1. YSc2GaN4 in Cmmm, -2.4% (001) biaxial strain, out-of-plane dimension fixed: PBEsol E(ε) − E(0) 20.91 meV/atom, mean biaxial stress (tension positive) -12.38 GPa
2. InSnSb in F-43m, fixed AgSnSb cell: HSE06 (remark: without LO-TO splitting) highest-frequency Γ mode without LO–TO splitting 143 1/cm
3. ordered AlP0.8Sb0.2 in I-4: PBEsol (remark: doubtful) me* 0.31 mₑ
4. Ta8AlGaGe2 in P422, +1.2% biaxial strain in the (001) plane: HISS+SOC calculated band gap 0.00 eV
5. Sr3Al2As4 in C2/c, +0.75% biaxial strain in the (100) plane: PBEsol (remark: without LO-TO splitting) highest-frequency Γ mode without LO–TO splitting 340 1/cm
6. Si2Te in Cmcm, external pressure of 2 GPa: SCAN+rVV10 electronic DOS in a window of about ±0.2 eV centered on the Fermi energy 0.119 states/eV per atom
7. NbV2Mn3Al6 in Imm2: LAK (remark: doubtful) hole effective mass (harmonic mean over directions) 0.521 mₑ
8. BaSrZnTeO6 in Cm: r2SCAN (remark: doubtful: two programs disagree under PBEsol) hole effective mass (harmonic mean over directions) 1.317 mₑ
9. Sn3Si3Ge2 in Cm: SOGGA11 electronic DOS in a window of about ±0.4 eV centered on the Fermi energy 0.133 states/eV per atom
10. zinc-blende BP in F-43m: r2SCAN+D4 volume per atom 11.5 Å3/atom [measured: volume 11.68 Å³/atom (diffraction)]
11. Fe2CoSn3 in Cmmm: PBEsol compression modulus 136 GPa
12. Mg3TaN3 in Cmcm, biaxially strained by +1% in the (100) plane: LDA (remark: doubtful: the gap is so narrow that the bands may be crossed or inverted) calculated lowest direct band-gap energy E_dir 0.073 eV
13. ScPt2Cu in I4/mmm: AM05 (remark: doubtful: it includes the strain energy of another functional's geometry) formation energy per atom -0.83 eV atom⁻¹
14. CdHg4Se2Te3 in I-4m2: r2SCAN formation energy per atom -0.28 eV atom⁻¹
15. V2MoAl in P4_2/mmc: PBEsol C33 289.6 GPa, C44 46.28 GPa, Voigt-Reuss-Hill Poisson ratio ν_VRH 0.360, longitudinal wave speed cL in a polycrystal 6.415 km/s, shear sound speed (polycrystalline) 3.004 km/s, Debye temperature derived from elastic moduli 418.3 K
16. Cs2ZnF4 in I4/mmm, on the lattice of Fr2ZnF4: HSEsol+SOC calculated band gap 6.68 eV